First-principles data

Crystal  Space group  System  expt.  Functional  Remark  Result
Cs2In2Br3F3  R3m, rhombohedral  -  -  PBEsol  -  hole mass (harmonic mean over directions) 1.242 m_e
titanium orthosilicate  I-4, tetragonal  -0.5% biaxial strain parallel to (110)  -  rigid-ion Morse (force field)  -  volume 20 Å³/atom
ZrPt  Pm-3m, cubic  -  -  PBE  doubtful  mean Fermi velocity 5.539 10⁵ m/s
Pt5TlSi  P4/mmm, tetragonal  -  -  PBE+rVV10L  -  density of states within about 0.2 eV of the Fermi level 0.460 states/eV per atom
Hg4Zn4S3Te5  P3m1, trigonal  -  -  PET-MAD-S 1.6+D3(BJ) (machine-learned potential)  -  lowest optical phonon at the zone centre (negative if imaginary) 14.39 cm⁻¹
sodium monoxide  Pn-3m, cubic  constrained to the Ag2O lattice  -  LDA  -  elastic constant C11 53.04 GPa; elastic constant C12 76.56 GPa; elastic constant C44 5.08 GPa
TaMo3S5Te3  Pm, monoclinic  +2.4% uniaxial strain parallel to [100]  -  r2SCAN+D3(BJ)  -  longest distance from S to its first shell of neighbours 2.479 Å
delta-TaN  Fm-3m  -  -  AM05  doubtful  mean Fermi velocity 9.757 10⁵ m/s
4H-germanium  P6_3/mmc, hexagonal  [1-100]–[0001] shear strain: +2.25%  unstrained Ge (diamond type, Fd-3m): highest zone-centre phonon 301 cm⁻¹ (Raman scattering)  PBEsol  without LO-TO splitting  highest zone-center phonon frequency 290 cm-1
Cs2PbSnI6  P4/m, tetragonal  -  -  PBEsol  -  formation energy -1.2 eV/atom
PtSeTe  -  free-standing 2D crystal, in-plane strain: +1%, biaxial  -  PBE+D3(BJ)  -  density of states within about 0.2 eV of the Fermi level 0.308 states/eV per atom; energy relative to the unstrained cell 2.278 meV/atom; mean in-plane stress, positive in tension 2.480 N/m
strontium  Im-3m, cubic  -0.8% biaxial strain parallel to (001)  unstrained Sr (Fm-3m): volume 56.32 Å³/atom (diffraction)  PBEsol  -  volume 51 Å³/atom